| crystal | symmetry | theory | remark | ΔHf [eV per atom] | measured |
|---|---|---|---|---|---|
| Cs2Rh2NiS4 | Cmcm | PBEsol | - | -0.75 | - |
| Ta4AlGe | I422 | PBEsol | - | -0.27 | - |
| Na2Li2CaBi2 | R-3m | r2SCAN | - | -0.71 | - |
| ZrSiO4 | R-3m | SevenNet-l3i5 (machine-learned potential) | - | -2.38 | ZrSiO4 (I41/amd): formation enthalpy -2024 kJ/mol, or -3.496 eV/atom (298 K, NIST-JANAF thermochemical tables) |
| Cu4Cd2SiGeS8 | Amm2 | MS1 | doubtful: it includes the strain energy of another functional's geometry | -0.44 | - |
| Pd4Au5 | C2/m | PET-MAD-S 1.6 (machine-learned potential) | - | -0.08 | - |
| Ti4CoZn3 | P4/mmm | HSE06 | - | -0.11 | - |
| CuHg2GaS4 | I-42m | PBEsol | - | -0.40 | - |